Relaxed structures from a DFT study of interstitial Mn in GeAsSe (Pnna)

They can include metastable forms and reference structures, such as a clean host or a free molecule. Learned potentials proposed many of the starting structures, and made any amorphous part.

A periodic cell (As16Ge16MnSe16, charge +3, atomic moments summing to 3.9 μB), relaxed in r2SCAN+rVV10 with forces of up to 0.11 eV/Å left:
49
Lattice="10.1717 0 0 0 10.1885 0 0 0 11.9088" pbc="T T T"
Mn 4.702 0.734 0.709
Se 7.268 1.37 1.333
Se 0.419 8.576 1.294
Se 2.315 1.571 1.372
Se 5.47 8.565 1.39
As 2.955 5.881 1.53
As 8.061 5.934 1.539
As 4.722 4.184 1.635
As 9.76 4.175 1.551
Ge 1.288 10.143 2.826
Ge 8.624 2.554 2.999
Ge 3.95 7.561 3.031
Ge 9.174 7.606 2.964
Ge 6.434 10.074 3.014
Ge 3.652 2.579 3.159
Ge 1.267 5.043 3.154
Ge 6.39 5.118 3.179
As 9.801 0.907 4.394
As 4.691 0.813 4.534
As 8.152 9.234 4.512
As 2.899 9.259 4.455
Se 0.391 6.647 4.644
Se 2.135 3.492 4.712
Se 7.226 3.479 4.658
Se 5.454 6.708 4.654
Se 4.746 3.576 7.227
Se 9.736 3.531 7.273
Se 2.88 6.718 7.252
Se 7.968 6.724 7.271
As 2.068 0.907 7.429
As 5.526 9.346 7.445
As 7.279 0.915 7.528
As 0.349 9.315 7.503
Ge 3.801 5.138 8.733
Ge 8.888 5.156 8.76
Ge 3.768 0 8.943
Ge 1.032 2.593 8.912
Ge 6.207 2.661 8.857
Ge 1.478 7.67 8.924
Ge 6.562 7.684 8.933
Ge 8.909 0.019 9.153
As 2.102 4.292 10.339
As 5.445 6.018 10.347
Se 4.474 1.804 10.358
As 7.202 4.304 10.376
As 0.372 6.028 10.356
Se 2.954 8.66 10.547
Se 9.812 1.633 10.61
Se 7.915 8.675 10.637

A periodic cell (As16Ge16MnSe16, charge +1, atomic moments summing to 3.9 μB), relaxed in r2SCAN+rVV10 with forces of up to 0.17 eV/Å left:
49
Lattice="10.1717 0 0 0 10.1885 0 0 0 11.9088" pbc="T T T"
Mn 4.562 0.884 0.951
Se 2.105 1.554 1.204
Se 0.421 8.542 1.343
Se 7.232 1.362 1.391
Se 5.424 8.603 1.387
As 9.758 4.135 1.547
As 4.723 4.334 1.501
As 2.922 5.967 1.517
As 8.099 5.937 1.558
Ge 1.282 10.183 2.811
Ge 3.836 2.462 2.89
Ge 8.602 2.538 3.008
Ge 9.235 7.549 3.018
Ge 3.918 7.613 3.038
Ge 1.313 4.971 3.125
Ge 6.355 5.154 3.127
Ge 6.437 10.018 3.066
As 9.802 0.908 4.412
Se 2.297 3.355 4.522
As 8.189 9.197 4.525
As 2.881 9.299 4.474
As 4.72 0.781 4.601
Se 7.203 3.531 4.633
Se 5.449 6.741 4.634
Se 0.418 6.516 4.67
Se 4.745 3.566 7.258
Se 9.799 3.552 7.261
Se 2.901 6.71 7.265
Se 7.952 6.719 7.272
As 2.078 0.928 7.487
As 7.252 0.915 7.505
As 0.352 9.334 7.483
As 5.501 9.353 7.456
Ge 8.877 5.141 8.749
Ge 3.804 5.132 8.768
Ge 1.008 2.599 8.95
Ge 6.202 2.642 8.888
Ge 1.49 7.692 8.908
Ge 6.553 7.691 8.945
Ge 3.781 0.023 9.004
Ge 8.893 0.03 9.129
As 0.366 6.049 10.328
Se 4.532 1.786 10.445
As 2.087 4.304 10.361
As 7.202 4.3 10.385
As 5.451 6.025 10.375
Se 9.752 1.655 10.609
Se 7.973 8.64 10.616
Se 2.933 8.656 10.557

A periodic cell (As16Ge16MnSe16, charge -1, atomic moments summing to 3.9 μB), relaxed in r2SCAN+rVV10:
49
Lattice="10.1717 0 0 0 10.1885 0 0 0 11.9088" pbc="T T T"
Se 7.238 1.96 0.805
Mn 4.981 0.973 1.158
Se 0.3 8.607 1.326
Se 2.339 1.445 1.352
As 4.547 4.346 1.416
As 8.091 5.907 1.455
Se 5.48 8.639 1.545
As 9.82 4.167 1.555
As 2.837 6.062 1.554
Ge 8.524 2.451 2.739
Ge 1.275 10.124 2.857
Ge 6.293 5.087 2.958
Ge 9.059 7.604 2.965
Ge 3.866 2.478 3.099
Ge 3.958 7.607 3.069
Ge 1.277 5.048 3.17
Ge 6.284 0.144 3.267
As 9.704 0.921 4.303
Se 7.138 3.416 4.426
As 2.752 9.119 4.547
Se 2.273 3.483 4.612
Se 0.24 6.585 4.641
Se 5.428 6.552 4.617
As 8.082 9.205 4.556
As 4.474 0.604 4.923
Se 9.833 3.553 7.223
Se 4.787 3.549 7.311
Se 2.968 6.67 7.265
Se 7.981 6.763 7.293
As 2.111 0.917 7.436
As 5.545 9.349 7.39
As 7.282 0.92 7.504
As 0.39 9.32 7.487
Ge 8.891 5.132 8.72
Ge 3.864 5.122 8.826
Ge 1.063 2.586 8.896
Ge 1.521 7.647 8.886
Ge 6.212 2.588 8.954
Ge 6.541 7.687 8.996
Ge 3.809 10.183 8.957
Ge 8.914 10.185 9.13
As 0.39 6.021 10.319
As 7.29 4.248 10.414
As 2.11 4.272 10.356
Se 4.566 1.675 10.488
As 5.519 5.953 10.459
Se 2.963 8.622 10.52
Se 9.844 1.637 10.559
Se 8.016 8.631 10.653

A periodic cell (As16Ge16MnSe16, charge -3, atomic moments summing to 3.9 μB), relaxed in r2SCAN+rVV10 with forces of up to 0.11 eV/Å left:
49
Lattice="10.1717 0 0 0 10.1885 0 0 0 11.9088" pbc="T T T"
Se 6.887 2.35 0.718
Mn 4.857 1.045 1.078
As 4.532 4.365 1.123
Se 0.19 8.743 1.422
Se 2.248 1.491 1.518
As 8.217 5.849 1.452
As 2.803 6.117 1.453
Se 5.515 8.753 1.46
As 9.828 4.015 1.621
Ge 8.421 2.16 2.756
Ge 6.305 4.973 2.768
Ge 3.986 7.632 2.953
Ge 9.079 7.555 3.044
Ge 1.247 10.13 3.042
Ge 1.342 5.013 3.104
Ge 6.467 0.19 3.16
Ge 3.92 2.527 3.167
Se 7.119 3.419 4.387
Se 5.453 6.484 4.428
As 9.716 0.782 4.617
Se 0.399 6.577 4.614
As 2.881 9.088 4.561
Se 2.345 3.583 4.688
As 8.047 9.115 4.658
As 4.578 0.649 4.805
Se 9.772 3.558 7.241
Se 8.104 6.926 7.169
As 5.564 9.416 7.306
As 2.063 0.918 7.388
Se 4.882 3.671 7.4
Se 3.054 6.634 7.41
As 7.291 0.984 7.489
As 0.41 9.251 7.453
Ge 8.807 5.229 8.673
Ge 3.803 0.003 8.871
Ge 1.003 2.567 8.883
Ge 6.418 7.593 8.894
Ge 6.248 2.592 9.024
Ge 3.882 5.087 9.04
Ge 1.534 7.646 8.953
Ge 8.897 10.132 9.066
As 0.355 6.01 10.319
Se 4.486 1.688 10.435
As 2.021 4.215 10.413
As 7.357 4.23 10.502
Se 3.039 8.654 10.525
Se 9.852 1.52 10.562
Se 7.937 8.622 10.565
As 5.507 5.826 10.776

A periodic cell (As16Ge16MnSe16, charge -2, atomic moments summing to 1.5 μB), relaxed in r2SCAN+rVV10 with forces of up to 0.13 eV/Å left:
49
Lattice="10.1717 0 0 0 10.1885 0 0 0 11.9088" pbc="T T T"
Se 6.868 2.259 0.738
As 4.668 4.313 0.981
Mn 4.57 1.809 1.173
Se 2.151 1.676 1.277
As 2.814 5.943 1.338
Se 0.391 8.661 1.446
Se 5.156 9.375 1.364
As 8.312 5.806 1.496
As 9.741 3.841 1.753
Ge 6.273 5.119 2.688
Ge 3.832 7.792 2.732
Ge 1.273 0.158 2.913
Ge 8.116 2.07 2.861
Ge 1.428 4.824 3.076
Ge 9.29 7.463 3.056
Ge 6.462 0.039 3.263
Ge 4.369 2.321 3.47
Se 5.426 6.761 4.19
Se 6.718 3.443 4.373
As 9.638 0.775 4.508
As 2.75 9.159 4.491
Se 0.56 6.413 4.631
As 8.158 8.988 4.615
Se 2.675 3.545 4.652
As 4.661 0.436 4.988
Se 9.848 3.51 7.161
Se 8.003 6.791 7.197
As 2.118 0.836 7.44
Se 4.834 3.539 7.446
Se 3.069 6.638 7.369
As 0.398 9.25 7.469
As 5.532 9.274 7.529
As 7.211 0.884 7.588
Ge 8.886 5.127 8.616
Ge 1.046 2.546 8.86
Ge 1.544 7.635 8.921
Ge 3.879 5.083 8.968
Ge 6.587 7.604 8.997
Ge 3.791 0.008 9.074
Ge 6.183 2.523 9.133
Ge 8.92 10.137 9.097
As 0.349 5.999 10.263
As 2.039 4.233 10.383
As 7.395 4.242 10.413
Se 9.79 1.614 10.523
Se 4.358 1.829 10.624
As 5.586 5.915 10.577
Se 2.919 8.613 10.606
Se 8.082 8.571 10.632

A periodic cell (As16Ge16MnSe16, charge -2, atomic moments summing to 3.3 μB), relaxed in r2SCAN+rVV10 with forces of up to 0.12 eV/Å left:
49
Lattice="10.1717 0 0 0 10.1885 0 0 0 11.9088" pbc="T T T"
Se 6.861 2.333 0.724
Mn 4.887 0.963 1.122
As 4.51 4.437 1.318
Se 2.248 1.44 1.371
Se 0.231 8.675 1.449
As 8.149 5.887 1.524
Se 5.531 8.669 1.461
As 9.773 4.073 1.647
As 2.782 6.14 1.552
Ge 8.405 2.199 2.749
Ge 6.291 5.041 2.921
Ge 3.866 2.528 2.951
Ge 3.996 7.657 3.023
Ge 1.241 10.165 2.998
Ge 6.532 0.16 3.089
Ge 9.08 7.57 3.097
Ge 1.278 5.028 3.163
Se 7.114 3.405 4.431
As 2.91 9.219 4.531
As 9.742 0.845 4.592
Se 2.392 3.503 4.578
Se 5.436 6.556 4.557
As 4.644 0.748 4.687
Se 0.354 6.566 4.701
As 8.083 9.178 4.678
Se 9.85 3.539 7.222
Se 8.036 6.815 7.229
Se 4.823 3.552 7.337
Se 2.969 6.633 7.319
As 2.081 0.872 7.404
As 5.54 9.367 7.374
As 7.282 0.931 7.503
As 0.394 9.25 7.481
Ge 8.872 5.141 8.692
Ge 1.054 2.55 8.896
Ge 3.855 5.077 8.871
Ge 1.52 7.624 8.944
Ge 6.535 7.657 8.919
Ge 3.787 10.175 8.937
Ge 6.214 2.566 9.001
Ge 8.912 10.156 9.097
As 0.382 5.978 10.33
As 2.099 4.222 10.39
Se 4.516 1.661 10.476
As 7.296 4.241 10.458
As 5.522 5.956 10.466
Se 3.009 8.602 10.538
Se 9.812 1.597 10.555
Se 7.974 8.618 10.607

A periodic cell (As16Ge16MnSe16, charge -2, atomic moments summing to 4.5 μB), relaxed in r2SCAN+rVV10:
49
Lattice="10.1717 0 0 0 10.1885 0 0 0 11.9088" pbc="T T T"
Se 6.807 2.352 0.738
Mn 4.933 0.811 0.938
As 4.511 4.366 1.333
Se 2.343 1.467 1.444
Se 0.25 8.721 1.428
As 8.153 5.892 1.495
Se 5.554 8.59 1.455
As 9.787 4.086 1.612
As 2.776 6.088 1.57
Ge 8.425 2.199 2.721
Ge 6.309 5.023 2.913
Ge 6.546 0.165 3.028
Ge 3.984 7.624 3.023
Ge 1.273 10.165 3.01
Ge 3.811 2.598 3.112
Ge 9.085 7.597 3.058
Ge 1.245 5.03 3.185
Se 7.16 3.402 4.422
Se 5.44 6.528 4.548
As 2.944 9.213 4.542
As 9.743 0.824 4.581
As 4.676 0.753 4.66
Se 2.264 3.527 4.694
Se 0.343 6.621 4.685
As 8.066 9.177 4.652
Se 9.784 3.53 7.242
Se 8.025 6.824 7.236
Se 4.841 3.582 7.326
Se 2.987 6.658 7.33
As 2.07 0.899 7.389
As 5.556 9.38 7.357
As 7.294 0.943 7.501
As 0.399 9.261 7.479
Ge 8.854 5.164 8.715
Ge 1.028 2.558 8.897
Ge 3.856 5.084 8.882
Ge 6.503 7.651 8.941
Ge 3.785 10.175 8.895
Ge 6.229 2.584 8.985
Ge 1.521 7.635 8.95
Ge 8.912 10.158 9.1
As 0.382 5.988 10.341
Se 4.481 1.689 10.421
As 2.083 4.225 10.385
As 7.3 4.239 10.479
As 5.504 5.91 10.526
Se 3.032 8.622 10.531
Se 9.848 1.558 10.586
Se 7.968 8.632 10.616

A periodic cell (As16Ge16MnSe16, atomic moments summing to 1.6 μB), relaxed in r2SCAN+rVV10 with forces of up to 0.12 eV/Å left:
49
Lattice="10.1717 0 0 0 10.1885 0 0 0 11.9088" pbc="T T T"
As 4.802 4.164 1.012
Se 4.763 9.356 1.146
Mn 4.592 1.708 1.207
As 2.876 5.732 1.28
Se 7.039 1.313 1.408
Se 2.167 1.864 1.407
Se 0.534 8.687 1.405
As 8.318 5.953 1.476
As 9.773 3.99 1.645
Ge 3.547 7.781 2.64
Ge 6.287 5.246 2.681
Ge 1.318 0.219 2.873
Ge 8.366 2.509 3.006
Ge 6.322 9.711 3.039
Ge 1.483 4.801 3.075
Ge 9.408 7.541 3.051
Ge 4.371 2.412 3.486
Se 5.409 6.977 4.056
As 9.678 0.957 4.404
Se 6.726 3.594 4.428
As 8.248 9.142 4.548
As 2.766 9.275 4.522
Se 0.613 6.419 4.618
Se 2.697 3.575 4.723
As 4.806 0.445 4.848
Se 9.725 3.463 7.234
Se 3.036 6.631 7.268
Se 7.882 6.652 7.29
As 2.131 0.859 7.44
Se 4.825 3.516 7.409
As 0.365 9.297 7.443
As 7.228 0.894 7.628
As 5.535 9.29 7.575
Ge 8.853 5.071 8.74
Ge 1.504 7.613 8.811
Ge 1.021 2.536 8.874
Ge 3.849 5.099 8.873
Ge 6.18 2.562 9.11
Ge 6.58 7.637 9.057
Ge 8.93 10.136 9.146
Ge 3.765 10.166 9.076
As 2.043 4.242 10.335
As 0.36 6.014 10.271
As 7.274 4.266 10.493
As 5.494 5.966 10.516
Se 2.84 8.569 10.539
Se 9.832 1.579 10.584
Se 4.41 1.786 10.586
Se 8.097 8.549 10.673

A periodic cell (As16Ge16MnSe16, atomic moments summing to 3.3 μB), relaxed in r2SCAN+rVV10:
49
Lattice="10.1717 0 0 0 10.1885 0 0 0 11.9088" pbc="T T T"
Mn 4.673 0.964 0.941
Se 5.191 8.679 1.159
Se 2.197 1.629 1.267
Se 7.246 1.279 1.427
Se 0.398 8.642 1.412
As 4.718 4.363 1.453
As 2.868 5.947 1.464
As 9.712 4.199 1.563
As 8.138 6.069 1.595
Ge 1.317 0.084 2.849
Ge 3.918 2.481 2.936
Ge 3.849 7.679 2.893
Ge 8.548 2.564 2.992
Ge 1.317 4.971 3.125
Ge 6.349 5.227 3.057
Ge 6.475 9.805 3.092
Ge 9.264 7.649 3.152
As 9.859 1.043 4.426
Se 5.407 6.835 4.504
As 2.891 9.302 4.463
As 4.751 0.745 4.597
Se 2.388 3.422 4.55
Se 7.113 3.577 4.578
Se 0.485 6.513 4.7
As 8.337 9.341 4.718
Se 4.768 3.548 7.257
Se 9.754 3.518 7.253
Se 2.915 6.676 7.278
Se 7.921 6.676 7.279
As 2.064 0.879 7.446
As 5.491 9.329 7.446
As 7.244 0.887 7.509
As 0.346 9.268 7.47
Ge 3.8 5.088 8.778
Ge 8.863 5.108 8.763
Ge 0.99 2.544 8.916
Ge 6.197 2.61 8.907
Ge 1.482 7.648 8.928
Ge 6.522 7.655 8.961
Ge 3.754 10.167 8.996
Ge 8.883 10.16 9.118
As 2.077 4.229 10.346
As 0.364 5.981 10.346
Se 4.492 1.766 10.424
As 7.206 4.265 10.418
As 5.441 5.968 10.402
Se 9.783 1.576 10.601
Se 2.933 8.619 10.577
Se 7.969 8.596 10.625

A periodic cell (As16Ge16MnSe16, atomic moments summing to 4.5 μB), relaxed in r2SCAN+rVV10 with forces of up to 0.16 eV/Å left:
49
Lattice="10.1717 0 0 0 10.1885 0 0 0 11.9088" pbc="T T T"
Mn 4.556 0.888 0.861
Se 2.102 1.564 1.196
Se 0.359 8.602 1.334
Se 7.192 1.366 1.431
As 4.653 4.412 1.369
As 8.123 5.943 1.531
As 2.869 6.054 1.467
Se 5.415 8.667 1.476
As 9.777 4.134 1.571
Ge 1.288 0.018 2.804
Ge 3.921 2.448 2.88
Ge 8.594 2.55 3.035
Ge 6.308 5.143 3.022
Ge 3.892 7.625 3.05
Ge 9.217 7.57 3.025
Ge 1.35 4.996 3.11
Ge 6.377 10.086 3.195
As 9.799 0.911 4.425
Se 2.388 3.395 4.501
As 2.831 9.276 4.496
Se 7.119 3.536 4.594
Se 5.41 6.668 4.604
As 8.191 9.195 4.569
Se 0.434 6.542 4.655
As 4.659 0.726 4.79
Se 4.774 3.588 7.282
Se 9.787 3.587 7.272
Se 2.942 6.658 7.281
Se 7.915 6.705 7.322
As 5.544 9.374 7.317
As 2.064 0.961 7.415
As 7.295 0.933 7.468
As 0.385 9.322 7.484
Ge 3.853 5.126 8.842
Ge 8.864 5.149 8.798
Ge 1.008 2.594 8.93
Ge 6.23 2.623 8.887
Ge 1.499 7.65 8.898
Ge 3.785 10.175 8.871
Ge 6.484 7.71 9.009
Ge 8.892 10.182 9.11
Se 4.508 1.735 10.37
As 7.234 4.241 10.439
As 2.09 4.274 10.379
As 0.38 6.034 10.368
As 5.49 5.965 10.494
Se 2.987 8.646 10.495
Se 9.798 1.592 10.595
Se 8.033 8.625 10.642

A periodic cell (As16Ge16MnSe16, charge +2, atomic moments summing to 4.6 μB), relaxed in r2SCAN+rVV10 with forces of up to 0.18 eV/Å left:
49
Lattice="10.1717 0 0 0 10.1885 0 0 0 11.9088" pbc="T T T"
Mn 4.673 0.723 0.679
Se 7.232 1.391 1.333
Se 0.454 8.571 1.296
Se 2.309 1.591 1.389
Se 5.462 8.541 1.378
As 9.766 4.165 1.538
As 8.074 5.935 1.52
As 2.954 5.888 1.565
As 4.714 4.187 1.65
Ge 1.293 10.144 2.842
Ge 9.194 7.605 2.946
Ge 8.621 2.552 2.987
Ge 6.421 10.065 2.997
Ge 3.943 7.583 3.057
Ge 3.654 2.587 3.183
Ge 1.249 5.04 3.168
Ge 6.399 5.143 3.167
As 9.794 0.912 4.398
As 4.704 0.818 4.543
As 8.15 9.232 4.482
As 2.901 9.28 4.492
Se 7.247 3.511 4.648
Se 5.491 6.744 4.649
Se 2.112 3.476 4.722
Se 0.359 6.634 4.653
Se 4.763 3.586 7.204
Se 9.756 3.525 7.282
Se 2.893 6.732 7.256
Se 7.967 6.717 7.285
As 2.056 0.909 7.443
As 7.278 0.894 7.508
As 0.334 9.312 7.488
As 5.52 9.33 7.453
Ge 3.797 5.126 8.724
Ge 6.225 2.659 8.824
Ge 8.887 5.139 8.769
Ge 3.766 0.002 8.943
Ge 1.012 2.576 8.938
Ge 1.475 7.678 8.912
Ge 6.564 7.682 8.948
Ge 8.907 0.024 9.152
Se 4.49 1.819 10.334
As 2.103 4.285 10.334
As 0.384 6.028 10.348
As 5.44 6.003 10.341
As 7.194 4.286 10.377
Se 2.936 8.67 10.542
Se 9.813 1.62 10.639
Se 7.942 8.655 10.632

A periodic cell (As16Ge16MnSe16, charge -5), relaxed in r2SCAN+rVV10 with forces of up to 0.13 eV/Å left:
49
Lattice="10.1717 0 0 0 10.1885 0 0 0 11.9088" pbc="T T T"
As 4.525 4.608 0.859
As 2.885 6.383 0.943
Mn 2.169 4.131 1.162
As 9.765 4.144 1.281
As 8.111 6.006 1.325
Se 7.065 1.606 1.435
Se 2.445 1.769 1.397
Se 5.431 8.7 1.382
Se 0.36 8.899 1.384
Ge 6.252 5.033 2.779
Ge 3.855 7.642 2.833
Ge 8.79 2.486 2.934
Ge 9.2 7.599 2.856
Ge 6.289 0.003 3
Ge 1.23 0.282 3.026
Ge 1.323 4.687 3.194
Ge 3.76 2.855 3.255
Se 5.204 6.469 4.422
As 8.001 9.097 4.409
As 2.9 9.254 4.423
Se 7.324 3.682 4.469
Se 0.423 6.495 4.47
As 4.632 0.782 4.646
As 9.611 0.746 4.741
Se 1.847 3.074 4.911
As 0.483 9.428 7.147
Se 8.055 6.566 7.205
As 5.572 9.354 7.289
As 2.235 0.932 7.439
As 7.241 0.992 7.397
Se 9.864 3.509 7.42
Se 4.587 3.616 7.446
Se 2.739 6.58 7.531
Ge 6.533 7.595 8.794
Ge 8.972 10.157 8.844
Ge 6.121 2.55 8.922
Ge 8.917 5.112 8.875
Ge 1.16 2.497 9.031
Ge 3.862 10.046 8.995
Ge 3.73 5.119 9.106
Ge 1.356 7.807 9.179
As 7.245 4.142 10.386
Se 8.079 8.575 10.384
Se 9.862 1.391 10.54
Se 4.788 1.461 10.536
As 5.575 5.941 10.542
As 0.288 5.942 10.583
As 1.999 4.216 10.706
Se 3.287 8.399 10.68

A periodic cell (As16Ge16MnSe16, charge -5, atomic moments summing to 3.8 μB), relaxed in r2SCAN+rVV10 with forces of up to 0.11 eV/Å left:
49
Lattice="10.1717 0 0 0 10.1885 0 0 0 11.9088" pbc="T T T"
As 4.432 4.85 0.689
As 2.59 6.496 0.931
Mn 2.187 3.918 1.027
Se 2.675 1.599 1.33
Se 5.479 8.714 1.267
Se 0.127 8.868 1.382
As 8.199 5.694 1.493
Se 7.307 1.605 1.693
As 9.833 3.975 1.85
Ge 3.86 7.641 2.68
Ge 6.085 4.537 2.764
Ge 9.12 7.479 2.93
Ge 1.174 0.187 2.978
Ge 6.274 10.122 2.996
Ge 3.786 2.756 3.317
Ge 1.572 4.845 3.347
Ge 8.708 2.452 3.477
Se 5.116 6.322 4.202
As 2.856 9.118 4.366
As 7.854 8.97 4.473
As 4.575 0.702 4.569
Se 0.458 6.631 4.562
As 9.558 0.501 4.768
Se 7.389 3.736 4.921
Se 1.88 2.998 4.951
Se 8.12 6.804 7.121
Se 9.72 3.534 7.25
Se 4.718 3.668 7.302
As 5.573 9.497 7.297
As 2.24 0.979 7.391
As 7.302 1.036 7.402
Se 2.902 6.699 7.378
As 0.519 9.353 7.433
Ge 8.856 5.214 8.698
Ge 6.488 7.665 8.723
Ge 1.061 2.597 8.841
Ge 6.179 2.63 8.892
Ge 3.857 5.175 8.926
Ge 8.934 0.043 8.974
Ge 3.866 10.148 9.026
Ge 1.544 7.76 9.057
As 7.281 4.27 10.341
As 2.015 4.285 10.365
As 0.311 6.059 10.36
Se 8.012 8.623 10.411
Se 9.927 1.529 10.541
Se 4.781 1.625 10.507
As 5.523 5.984 10.581
Se 3.122 8.462 10.732

A periodic cell (As16Ge16MnSe16, charge -4, atomic moments summing to 1.6 μB), relaxed in r2SCAN+rVV10 with forces of up to 0.14 eV/Å left:
49
Lattice="10.1717 0 0 0 10.1885 0 0 0 11.9088" pbc="T T T"
As 4.552 4.643 0.852
As 2.885 6.387 0.935
Mn 2.213 4.082 1.155
Se 7.04 1.591 1.445
Se 2.414 1.702 1.351
As 9.667 4.162 1.379
As 8.063 6.035 1.367
Se 5.426 8.653 1.383
Se 0.343 8.894 1.392
Ge 6.234 5.007 2.827
Ge 3.825 7.645 2.842
Ge 9.193 7.609 2.879
Ge 8.736 2.446 2.99
Ge 6.275 10.163 2.988
Ge 1.217 0.256 3.058
Ge 1.261 4.682 3.197
Ge 3.759 2.828 3.262
Se 5.127 6.432 4.429
As 7.974 9.084 4.43
Se 7.305 3.671 4.528
Se 0.438 6.516 4.479
As 2.886 9.23 4.459
As 4.609 0.771 4.611
As 9.596 0.719 4.775
Se 1.854 3.079 4.884
Se 8.099 6.594 7.231
As 0.505 9.442 7.183
As 5.57 9.35 7.309
As 7.256 0.979 7.396
Se 9.851 3.525 7.399
Se 4.643 3.587 7.396
As 2.251 0.95 7.457
Se 2.749 6.589 7.469
Ge 6.585 7.63 8.792
Ge 6.16 2.559 8.92
Ge 8.954 5.121 8.895
Ge 8.976 10.16 8.864
Ge 1.114 2.493 9.01
Ge 3.778 5.125 8.995
Ge 3.899 10.115 9.008
Ge 1.372 7.785 9.139
As 7.241 4.187 10.386
Se 8.093 8.577 10.412
As 5.576 5.993 10.457
Se 9.84 1.423 10.55
Se 4.832 1.489 10.557
As 2.086 4.179 10.577
As 0.372 5.92 10.597
Se 3.252 8.487 10.618

A periodic cell (As16Ge16MnSe16, charge -4, atomic moments summing to 3.3 μB), relaxed in r2SCAN+rVV10 with forces of up to 0.14 eV/Å left:
49
Lattice="10.1717 0 0 0 10.1885 0 0 0 11.9088" pbc="T T T"
Se 6.917 2.38 0.745
Mn 4.864 1.114 1.115
As 4.533 4.407 1.163
As 8.233 5.866 1.446
Se 0.237 8.751 1.422
Se 5.483 8.783 1.413
Se 2.249 1.53 1.519
As 2.809 6.144 1.453
As 9.826 4.021 1.664
Ge 8.402 2.187 2.8
Ge 6.309 5.032 2.768
Ge 3.986 7.676 2.937
Ge 9.084 7.586 3.02
Ge 6.412 0.233 3.127
Ge 1.348 5.048 3.12
Ge 1.244 10.175 3.051
Ge 3.957 2.552 3.171
Se 7.095 3.481 4.409
Se 5.469 6.562 4.42
As 9.692 0.774 4.629
Se 0.37 6.602 4.621
As 2.877 9.113 4.566
As 8.036 9.132 4.625
Se 2.387 3.627 4.687
As 4.588 0.644 4.86
Se 9.822 3.542 7.226
Se 8.027 6.859 7.178
As 5.576 9.382 7.22
As 2.046 0.832 7.35
Se 3.031 6.554 7.364
As 0.386 9.198 7.447
As 7.274 0.948 7.504
Se 4.859 3.559 7.453
Ge 8.815 5.178 8.652
Ge 3.835 0.01 8.867
Ge 1.047 2.524 8.863
Ge 1.556 7.609 8.921
Ge 6.401 7.607 8.894
Ge 3.878 5.054 9.029
Ge 6.229 2.526 9.12
Ge 8.89 10.091 9.053
As 0.345 5.996 10.286
As 2.016 4.215 10.421
Se 9.832 1.517 10.523
As 7.39 4.237 10.495
Se 3.062 8.57 10.484
Se 4.446 1.73 10.585
Se 7.959 8.576 10.569
As 5.542 5.843 10.7

A periodic cell (As16Ge16MnSe16, charge -4, atomic moments summing to 4.5 μB), relaxed in r2SCAN+rVV10 with forces of up to 0.13 eV/Å left:
49
Lattice="10.1717 0 0 0 10.1885 0 0 0 11.9088" pbc="T T T"
Se 6.783 2.351 0.699
Mn 4.737 1.022 1.112
As 4.504 4.378 1.107
As 9.81 4.156 1.434
As 8.16 5.956 1.398
As 2.827 6.195 1.425
Se 0.197 8.787 1.48
Se 5.547 8.771 1.483
Se 2.189 1.49 1.58
Ge 8.586 2.134 2.593
Ge 6.322 4.962 2.702
Ge 1.274 5.097 2.993
Ge 4.041 7.634 2.966
Ge 8.998 7.62 3.046
Ge 6.442 0.314 3.171
Ge 3.878 2.565 3.191
Ge 1.21 10.136 3.168
Se 7.241 3.409 4.259
Se 5.489 6.446 4.415
Se 2.242 3.669 4.613
Se 0.316 6.579 4.577
As 2.906 9.067 4.585
As 7.971 9.152 4.679
As 4.546 0.671 4.843
As 9.708 0.766 4.784
Se 8.178 6.949 7.188
Se 9.813 3.592 7.281
As 5.567 9.379 7.309
As 2.076 0.889 7.388
Se 4.929 3.657 7.43
As 0.425 9.233 7.367
As 7.285 0.949 7.5
Se 3.044 6.601 7.45
Ge 8.834 5.24 8.743
Ge 1.022 2.53 8.883
Ge 6.442 7.553 8.886
Ge 3.809 10.165 8.866
Ge 1.501 7.633 8.991
Ge 8.926 10.077 9.013
Ge 6.278 2.561 9.056
Ge 3.877 5.048 9.056
Se 4.5 1.647 10.434
As 2.066 4.126 10.444
As 0.42 5.94 10.402
Se 9.844 1.48 10.53
Se 3.077 8.626 10.53
Se 7.957 8.601 10.55
As 7.372 4.181 10.572
As 5.505 5.782 10.785

A periodic cell (As16Ge16MnSe16, charge +2, atomic moments summing to 4.5 μB), relaxed in r2SCAN+rVV10 with forces of up to 0.14 eV/Å left:
49
Lattice="10.1717 0 0 0 10.1885 0 0 0 11.9088" pbc="T T T"
Se 2.252 1.581 1.248
Se 0.347 8.627 1.211
As 3.037 5.928 1.436
Se 5.686 8.546 1.397
Se 7.13 1.703 1.493
As 4.772 4.194 1.522
As 9.845 4.193 1.5
As 8.104 5.921 1.497
Ge 1.301 10.185 2.702
Ge 3.63 2.538 2.938
Ge 4.016 7.592 2.946
Ge 9.171 7.64 2.907
Ge 6.392 10.183 3.003
Ge 8.825 2.602 3.053
Ge 1.349 5.111 3.069
Ge 6.421 5.098 3.119
As 2.907 9.269 4.34
As 9.883 0.866 4.395
As 4.623 0.866 4.453
As 8.145 9.279 4.452
Se 2.23 3.532 4.581
Se 7.343 3.538 4.641
Se 0.453 6.712 4.552
Se 5.477 6.701 4.584
Se 8.031 6.637 7.133
Se 4.669 3.429 7.227
Se 9.849 3.465 7.212
Se 2.909 6.626 7.204
As 7.266 0.868 7.357
As 0.5 9.286 7.393
As 5.492 9.303 7.354
As 2.182 0.924 7.457
Ge 3.789 5.048 8.715
Ge 8.93 5.077 8.665
Ge 6.535 7.56 8.712
Ge 6.223 2.571 8.79
Ge 1.04 2.543 8.931
Ge 1.539 7.618 8.872
Ge 8.968 10.185 8.912
Ge 3.829 10.132 8.988
As 7.239 4.243 10.277
As 0.381 5.98 10.292
As 5.491 5.962 10.251
As 2.105 4.245 10.356
Se 8.049 8.519 10.388
Se 9.752 1.528 10.537
Se 4.78 1.563 10.5
Se 2.964 8.583 10.53
Mn 6.567 0.046 11.537
